SiO2 (C2), -1.6% biaxial strain in the (010) plane by evGW0@r2SCAN -> theoretical smallest direct gap 9.268 eV; vs experimental value: unstrained SiO2 (P42/mnm): optical gap = 8.75 eV (single crystal, 290 K, optical absorption threshold)
In2Te5(I) (Cc) by HSE06+D3(BJ) -> mean electron mass 0.38 m_e
Ag2WSe4 (I-42m) by rVV10 -> hole mass (harmonic mean over directions) 0.745 m_e, shear modulus (Hill average) 13.32 GPa, Young's modulus (Hill average) 33.89 GPa, elastic constant C11 63.25 GPa, elastic constant C12 13.37 GPa
Ag2AuTlTiS4 (P-42m) by PBEsol -> theoretical smallest direct gap 1.780 eV
InCu3 (P-6m2) by LDA -> mean Fermi velocity 8.419 10⁵ m/s
Hf3NbC4 (Pm-3m) by HSE06 -> volume 12.1 Å³/atom
RuAgCu2 (Pmm2) by PBEsol -> volume 13.4 Å³/atom
SnSi7 (I-42m) by PBEsol on HSE06 bands + SOC -> electron mobility at 300 K (mean over directions) 1337 cm²/(V s), electron mobility at 300 K (in the basal plane) 1330 cm²/(V s), electron mobility at 300 K (along c) 1351 cm²/(V s), hole mobility at 300 K (mean over directions) 1498 cm²/(V s), hole mobility at 300 K (in the basal plane) 1537 cm²/(V s), hole mobility at 300 K (along c) 1420 cm²/(V s)
W2Mo (Cmcm) by EAM (force field) (remark: without LO-TO splitting) -> top optical phonon 261 cm-1
CaLa2O4 (Fd-3m) by SevenNet-l3i5+D3(BJ) (machine-learned potential) (remark: without LO-TO splitting) -> top optical phonon 495 cm-1
ordered In0.8Al0.2As0.8Sb0.2 (R3m) by r2SCAN+rVV10+SOC -> volume 28.2 Å³/atom
Zn2Hf2BiSb (Imma) by HSE06 -> energy of formation -0.31 eV/atom
V2MoCr (F-43m), (001) plane strained biaxially by +3%, remaining dimensions unchanged by PBEsol -> density of states within about 0.2 eV of the Fermi level 0.954 states/eV per atom, mean Fermi velocity 4.566 10⁵ m/s, energy relative to the unstrained cell 37.47 meV/atom, mean in-plane stress, positive in tension 14.30 GPa
Heusler-type trimanganese silicide by PBEsol+SOC (remark: doubtful) -> density of states within about 0.2 eV of the Fermi level 0.976 states/eV per atom, largest spin moment on one atom 2.254 μB, largest orbital moment on one atom, in size 0.016 μB; vs experimental value: ordered moment = 1.7 μB (DO3, for Mn, B site, neutron diffraction)
NbInSn (Cmcm) by PET-OMAD-S (machine-learned potential) (remark: without LO-TO splitting) -> top optical phonon 211 cm-1
W4SiC2P (P-6m2) by PBEsol -> energy of formation -0.01 eV/atom
ZrV5C6 (P4/mmm) by PET-MAD-S 1.6 (machine-learned potential) -> elastic constant C44 122.9 GPa, Poisson's ratio (Hill average) 0.230, longitudinal speed of sound in a polycrystal 8.545 km/s, transverse speed of sound in a polycrystal 5.059 km/s, elastic Debye temperature 779.4 K
ordered HfSb0.75As0.25Bi (I4mm) by r2SCAN -> theoretical band gap 0.00 eV
In3Al3Sb2As4 (P3m1), -2% (11-20) biaxial strain by MACE-MPA-0 (machine-learned potential) -> volume 27.9 Å³/atom
CaAu2Si2 (I4/mmm) by optPBE-vdW -> density of states within about 0.2 eV of the Fermi level 0.292 states/eV per atom
CaScLi2Ga2 (P-3m1), +3% (0001) biaxial strain by PBEsol -> theoretical band gap 0.00 eV
Ag2SnCdCl6 (R3) by MS1 -> hole mass (harmonic mean over directions) 1.775 m_e
Hf2CrIn (P4/mmm), uniaxial strain ∥ [100]: +2.4% by PET-OMat-S (machine-learned potential) -> lowest optical phonon at the zone centre (negative if imaginary) 77.29 cm⁻¹
Li2TeIBr5 (Cm), uniaxial strain ∥ [100]: -1% by r2SCAN+D4 -> theoretical band gap 2.39 eV